{"compound": "orthorhombic LaInO3", "space_group": "Pnma", "system": "-1.5% uniaxial strain along [010]", "method": "HSE06@PBE", "computed minimum direct band gap [eV]": 4.088}
{"compound": "TiSnPbSrO₆", "space_group": "I-4", "method": "hybrid DFT (HSE06)", "computed minimum direct band gap [eV]": 4.487}
{"compound": "ordered CuGa₀.₅Al₀.₅O₂", "space_group": "P2/m", "method": "DFT (PBE)", "computed minimum direct band gap [eV]": 1.307}
{"compound": "CdCa₃O₄", "space_group": "Cmmm", "system": "-1.5% strain applied along the [100] axis", "method": "GW (G₀W₀@PBEsol)", "computed minimum direct band gap [eV]": 4.465}
{"compound": "Mg2ZnO3", "space_group": "P-3m1", "method": "DFT (PBEsol)", "computed minimum direct band gap [eV]": 3.128}
{"compound": "Zn5S4Se", "space_group": "I-4m2", "system": "+2.4% biaxial strain in the (001) plane, other dimensions held", "method": "HSEsol", "computed minimum direct band gap [eV]": 2.745}
{"compound": "TaVO5", "space_group": "P4/nmm", "method": "hybrid DFT (HSE06)", "computed minimum direct band gap [eV]": 3.278}
{"compound": "ordered Na₃Ta₀.₅Nb₀.₅O₈", "space_group": "C2", "method": "HSE06@PBE", "computed minimum direct band gap [eV]": 5.002}
{"compound": "h-BN", "space_group": "P63/mmc", "system": "+2.25% shear strain between [11-20] and [1-100]", "observed": "BN (hexagonal (layered), P63/mmc): smallest direct gap 6.42 eV (film, 300 K, photocurrent excitation spectroscopy)", "method": "HSE06@PBE", "computed minimum direct band gap [eV]": 4.831}
{"compound": "PbGeC₂", "space_group": "P3m1", "method": "GW (G₀W₀@PBE)", "computed minimum direct band gap [eV]": 0.672}
{"compound": "Ge2STe", "space_group": "Pm", "method": "DFT (PBE)", "remark": "doubtful: the gap is so narrow that the bands may be crossed or inverted", "computed minimum direct band gap [eV]": 0.083}
{"compound": "Al₂InBP₄", "space_group": "P3m1", "method": "GW (G₀W₀@PBE)", "computed minimum direct band gap [eV]": 0.812}
{"compound": "alpha-SnO", "space_group": "P4/nmm", "system": "+0.5% biaxial strain in the (001) plane", "observed": "unstrained SnO (P4/nmm): smallest direct gap 2.5 eV", "method": "r2SCAN+rVV10", "remark": "doubtful: the gap is so narrow that the bands may be crossed or inverted", "computed minimum direct band gap [eV]": 2.155}
{"compound": "GaAl3O6", "space_group": "R3", "system": "-1% uniaxial strain along [0001]", "observed": "GaAl3O6 (alloy, R-3c): band gap 7.88 eV (film, XPS energy-loss onset)", "method": "AM05", "computed minimum direct band gap [eV]": 4.526}
{"compound": "VNbO₅", "space_group": "Cm", "method": "HSE06+D3(BJ)-ATM", "computed minimum direct band gap [eV]": 3.557}
{"compound": "hexagonal ZnSe", "system": "-0.8% strain applied along the [0001] axis", "observed": "unstrained ZnSe (wurtzite, P63mc): band gap 2.8 eV (300 K, direct)", "method": "HSE06@PBE", "computed minimum direct band gap [eV]": 2.199}